Compound  Space group  System  Functional  Remark  Result  experimental value
Na  Im-3m  -  DFT-LDA  -  DOS near E$_F$ (about ±0.2 eV) 0.434 states/eV per atom; mean carrier speed at the Fermi energy 10.98 10⁵ m/s; direction-averaged Drude plasma frequency 6.272 eV; orientation-averaged ρλ product 13.24 10⁻¹⁶ Ω m²  plasma energy 5.7 eV (Drude fit to optical data)
Ti4CN3  Pm-3m  -  PET-MAD-S 1.6 (machine-learned potential)  -  frequency of the lowest Γ-point optical mode (negative values denote imaginary frequencies) 216.5 cm-1  -
sodium iron oxide Na$_4$FeO$_3$  Cc  +2% uniaxial deformation along [001]  r²SCAN  -  max. atomic spin moment m$_s$ 3.494 μ_B; E$_{strain}$ 1.251 meV atom⁻¹; axial stress under uniaxial loading (tensile positive) 1.212 GPa  -
lead hafnium titanium oxide Pb$_2$HfTiO$_6$  Fm$\bar{3}$m  under biaxial strain of -1% in the (001) plane  r²SCAN  doubtful  average electron effective mass 0.84 m_e  -
PbSe$_2$O$_5$  P2$_1$/c  -  GGA-PBE  -  average electron effective mass 1.64 m_e  -
ordered Cd$_{0.125}$Mg$_{0.875}$  P$\bar{6}$m2  -  GGA-PBEsol  doubtful  DOS near E$_F$ (about ±0.2 eV) 0.324 states/eV per atom  -
zinc tin oxide ZnSnO$_2$  P2$_1$/m  -  r2SCAN+rVV10  -  average electron effective mass 0.37 m_e  -
PbSi4Ge5  I-4m2  -  GGA-PBE  doubtful: it includes the strain energy of another functional's geometry  ΔE$_f$ 0.13 eV per atom  -
intermetallic Fe$_2$CoPd  P2/m  -  r²SCAN  -  DOS near E$_F$ (about ±0.2 eV) 0.778 states/eV per atom; mean carrier speed at the Fermi energy 3.373 10⁵ m/s; spin polarisation near the Fermi level -64.65 %; max. atomic spin moment m$_s$ 3.035 μ_B  -
GeSe$_2$  P$\bar{3}$m1  -  rev-vdW-DF2  -  frequency of the lowest Γ-point optical mode (negative values denote imaginary frequencies) 108.0 cm-1  -
intermetallic IrNi$_5$Cu$_2$Al$_8$  Cmmm  +1.2% uniaxial deformation along [100]  GGA-PBE  -  DOS near E$_F$ (about ±0.4 eV) 0.365 states/eV per atom  -
indium gallium aluminum nitride In$_4$GaAlN$_6$  Cm  -  GGA-PBEsol  -  average electron effective mass 0.08 m_e  -
lithium copper sulfide LiCuS  P4$_2$/mmc  -  r²SCAN  -  volume per atom 14.3 Å3/atom  -
lead lanthanum tin oxide PbLa$_2$SnO$_6$  R3  -  SevenNet-l3i5 (machine-learned potential)  -  frequency of the lowest Γ-point optical mode (negative values denote imaginary frequencies) 75.06 cm-1  -
SnZrGe2Se8  Pmm2  at 2 GPa  PBE+D3(BJ)  -  DOS near E$_F$ (about ±0.4 eV) 0.452 states/eV per atom  -
ZnIn$_2$SiO$_6$  P$\bar{6}$m2  -  GGA-PBE  -  Voigt–Reuss–Hill shear modulus 18.34 GPa; VRH Young's modulus 52.12 GPa; elastic stiffness constant C$_{11}$ 183.5 GPa; elastic stiffness constant C$_{12}$ 176.6 GPa; elastic stiffness constant C$_{13}$ 82.21 GPa; elastic stiffness constant C$_{33}$ 92.97 GPa  -
CoCuAl  P3m1  -  GGA-PBE  -  magnetic moment 0.39 Bohr magnetons per atom  -
intermetallic MoCu  P4/nmm  -  DFT-LDA  -  DOS near E$_F$ (about ±0.2 eV) 0.597 states/eV per atom; mean carrier speed at the Fermi energy 4.217 10⁵ m/s  -
K2TaNbO6  P4mm  +1.5% uniaxial strain along [100], other dimensions held  GGA-PBE  doubtful  orientationally averaged effective hole mass (harmonic average) 1.553 m_e  -
rubidium palladium telluride Rb$_2$Pd$_3$Te$_4$  Fddd  -  GGA-PBE  -  orientationally averaged effective hole mass (harmonic average) 0.750 m_e  -
WTi3O8  Cm  -0.8% biaxial strain in the (001) plane  DFT-LDA  -  DOS near E$_F$ (about ±0.4 eV) 0.218 states/eV per atom; E$_{strain}$ 1.950 meV atom⁻¹; average in-plane stress (tensile positive) -3.038 GPa  -
Cs3LuBr6  Fm-3m  -  r²SCAN  -  lattice parameter a 12.22 Å; D$_{calc}$ 3.836 g/cc; average nearest-neighbour interatomic distance 3.117 Å; shortest bond length from Lu to its first coordination sphere 2.733 Å; maximum first-shell bond length around lutetium 2.733 Å  -
BaAg2TiSe4  I222  +2% biaxial strain in the (001) plane  PET-MAD-S 1.6 (machine-learned potential)  -  volume per atom 27.8 Å3/atom  -
ordered Cd$_{0.25}$Zn$_{0.75}$S  P3m1  under biaxial strain of +0.75% in the (10$\bar{1}$0) plane  GGA-PBE  -  static relative permittivity 9.7  -
InNa7O4  Cmmm  -  GGA-PBE  -  volume per atom 17.9 Å3/atom  -
Al6P5As  P3m1  +2% biaxial strain in the (0001) plane  DFT-LDA  -  volume per atom 21.0 Å3/atom  -
intermetallic RuCo$_5$  Amm2  +3% biaxial strain parallel to (100), zero out-of-plane strain  GGA-PBEsol  -  DOS near E$_F$ (about ±0.2 eV) 1.162 states/eV per atom; spin polarisation near the Fermi level -18.63 %; max. atomic spin moment m$_s$ 1.724 μ_B; average in-plane stress (tensile positive) 15.33 GPa  -
lead bismuth tin oxide PbBi$_2$SnO$_6$  R32  -  GGA-PBEsol  -  lattice parameter a 6.088 Å; c 15.50 Å; D$_{calc}$ 8.410 g/cc; average nearest-neighbour interatomic distance 2.134 Å; shortest bond length from Bi to its first coordination sphere 2.236 Å; maximum first-shell bond length around bismuth 2.484 Å  -
ordered W$_{0.5}$Mo$_{0.5}$N  P6$_3$/mmc  -  PET-OMat-S (machine-learned potential)  -  energy per atom referenced to the P3m1-ordered phase with 6% unlike pairs -48.33 meV atom⁻¹  -
potassium palladium carbide K$_2$PdC$_2$  P$\bar{3}$m1  -  HSE06@PBE  -  calculated E$_g$ (direct) 2.333 eV  smallest direct gap 2.55 eV (powder, diffuse reflectance)
Y$_2$Sc$_2$AlInN$_6$  P2/m  under biaxial strain of -3% in the (001) plane  r²SCAN  -  lattice parameter a 5.506 Å; unit-cell parameter b 3.197 Å; c 8.025 Å; D$_{calc}$ 5.801 g/cc; average nearest-neighbour interatomic distance 2.237 Å; shortest bond length from N to its first coordination sphere 2.158 Å  -
TiTaNbAl9  Fmm2  -  MACE-MPA-0 (machine-learned potential)  -  bulk modulus 150 GPa  -